We ran PBE+D3 on Ba2BiInS5 (Cmc21) and found that its unit-cell edge length a is 4.160 angstrom, its unit-cell parameter b is 18.237 angstrom and its cell parameter along the c axis is 12.724 angstrom. In the lab, it shows a = 4.253, b = 18.252, c = 12.685 Å (293 K, diffraction, on the paper's own axes).
When Heusler Pd2HfAl is calculated with BEEF-vdW, the unit-cell edge length a is 6.450 angstrom. Measurements on it find a = 6.37 Å (L2_1, polycrystal, powder XRD Rietveld).
We ran B3LYP on InCl3 (indium(III) chloride) (C2/m) (remark: it relaxed far from the starting structure) and found that its unit-cell edge length a is 6.637 angstrom, its unit-cell parameter b is 11.496 angstrom, its cell parameter along the c axis is 9.936 angstrom and its β is 102.11 deg. As measured, InCl3 (C2/m) has a = 6.415, b = 11.09, c = 6.292 Å (229.99 K, X-ray diffraction, on the paper's own axes).
We ran rev-vdW-DF2 on YNiGe3 (Cmmm) and found that its unit-cell edge length a is 4.084 angstrom, its unit-cell parameter b is 21.564 angstrom and its cell parameter along the c axis is 4.071 angstrom. In experiments on YNiGe3 (Cmmm), a = 4.06, b = 21.529, c = 4.063 Å (SmNiGe3-type orthorhombic, powder XRD, on the paper's own axes).
When CsSmGeSe4 (P2_12_12_1) is calculated with r2SCAN+D4, the unit-cell edge length a is 6.752 angstrom, the unit-cell parameter b is 7.099 angstrom and the cell parameter along the c axis is 18.392 angstrom. When CsSmGeSe4 (P212121) is measured, a = 6.707, b = 7.067, c = 18.334 Å (298 K, diffraction, on the paper's own axes).
When KAg2SbS4 (I-42m) is calculated with BEEF-vdW, the unit-cell edge length a is 6.981 angstrom and the cell parameter along the c axis is 8.869 angstrom. In experiments on KAg2SbS4 (I-42m), a = 6.886, c = 8.438 Å (crystal structure determination).
When C16 Zr2Ni (I4/mcm) is calculated with r2SCAN meta-GGA, the unit-cell edge length a is 6.475 angstrom and the cell parameter along the c axis is 5.239 angstrom. As measured, it has a = 6.483, c = 5.267 Å (CuAl2 (C16) type, 298 K).
We ran rVV10 on CaAl4O7 (C2/c) and found that its unit-cell edge length a is 12.906 angstrom, its unit-cell parameter b is 8.952 angstrom, its cell parameter along the c axis is 5.503 angstrom and its β is 105.66 deg. Experimentally, it has a = 12.894, b = 8.89, c = 5.449 Å (powder, X-ray diffraction, on the paper's own axes).
We ran r2SCANh on clinopyroxene LiCrGe2O6 (P2_1/c) and found that its unit-cell edge length a is 9.499 angstrom, its unit-cell parameter b is 8.715 angstrom, its cell parameter along the c axis is 5.333 angstrom and its β is 102.99 deg. As measured, it has a = 9.792, b = 8.715, c = 5.335 Å (monoclinic pyroxene, low-temperature, 2 K, neutron powder diffraction, on the paper's own axes).
When CdMoTeO6 (P-421m) is calculated with vdW-DF2, the unit-cell edge length a is 5.435 angstrom and the cell parameter along the c axis is 9.403 angstrom. In the lab, CdMoTeO6 (P-421m) shows a = 5.284, c = 9.059 Å (diffraction).
We ran DFT-LDA on anatase titanium dioxide (I4_1/amd) and found that its unit-cell edge length a is 3.740 angstrom and its cell parameter along the c axis is 9.455 angstrom. Measurements on it find a = 3.785, c = 9.514 Å (anatase).
We ran HSE06+D3 on C40 tantalum disilicide and found that its unit-cell edge length a is 4.702 angstrom and its cell parameter along the c axis is 6.484 angstrom. As measured, TaSi2 (P6422) has a = 4.773, c = 6.552 Å (CrSi2 type).
We ran RPBE on AuCu3-type TmPt3 and found that its unit-cell edge length a is 4.119 angstrom. When TmPt3 (Pm-3m) is measured, a = 4.042 Å (ordered Cu3Au type).
When rutile-type osmium dioxide is calculated with HSE06 hybrid DFT, the unit-cell edge length a is 4.502 angstrom. Measurements on OsO2 (P42/mnm) find a = 4.51, c = 3.19 Å (tetragonal).
When NaVSi2O6 pyroxene is calculated with HSE06 hybrid DFT, the unit-cell edge length a is 9.669 angstrom, the unit-cell parameter b is 8.724 angstrom, the cell parameter along the c axis is 5.313 angstrom and the β is 106.95 deg. In the lab, it shows a = 9.634, b = 8.741, c = 5.296 Å (on the paper's own axes).
When tetragonal barium carbide (I4/mmm) is calculated with vdW-DF2, the unit-cell edge length a is 4.458 angstrom and the cell parameter along the c axis is 7.308 angstrom. Experiment gives it a = 4.41 Å (tI6).